Computed values

YScAuGa [P-43m], +0.8% biaxial strain in the (001) plane / PET-OMAD-S (machine-learned potential) / volume: 20.5 Å3/atom
litharge (lead monoxide) / LDA / volume: 18.9 Å3/atom [measured: volume 19.65 Å³/atom (30 K, diffraction)]
Ca2BiNbO6 [No. 123] / PBE / volume: 15.4 Å3/atom
ordered Sn0.25Si0.75 [No. 156], under an applied pressure of 6 GPa / PBEsol / volume: 21.5 Å3/atom
hexagonal zinc telluride [No. 186] / PET-OMat-S (machine-learned potential) / volume: 29.6 Å3/atom [measured: volume 27.59 Å³/atom (diffraction)]
Cd2ZnS2Se [No. 44], uniaxial strain ∥ [010]: -2.4% / PBEsol / volume: 23.7 Å3/atom
ordered TiSe0.5Te1.5 [No. 156] / rev-vdW-DF2 / volume: 26.9 Å3/atom
silver aluminum oxide [No. 160] / PBE / volume: 11.1 Å3/atom [measured: AgAlO2 (P63/mmc): volume 11.09 Å³/atom (diffraction)]
PtPd2NiSi4 [No. 6], under an applied pressure of 3 GPa / PBEsol / volume: 13.8 Å3/atom
magnesia [No. 136] / LDA / volume: 12.2 Å3/atom [measured: MgO (Fm-3m): volume 9.34 Å³/atom (diffraction)]
MnCoPt6 [No. 99] / PBEsol / volume: 14.3 Å3/atom
Cd5ZnS3Se3 [No. 156], biaxial ε∥ = +0.5%, (0001) plane / r²SCAN / volume: 26.3 Å3/atom
CrFeCo4Ge2 [No. 166], biaxial ε∥ = -2%, (0001) plane / PBEsol / volume: 11.0 Å3/atom
Cu2PbGeS4 [No. 82], biaxial ε∥ = -2.4%, (001) plane / r²SCAN / volume: 21.4 Å3/atom
ordered Sr0.25Ca0.75Si2 [No. 21], uniaxial strain ∥ [010]: -1.2% / PBEsol / volume: 20.6 Å3/atom
ordered GaP0.4As0.6 [No. 119], biaxial ε∥ = -1.6%, (001) plane / GFN1-xTB (tight binding) / volume: 23.0 Å3/atom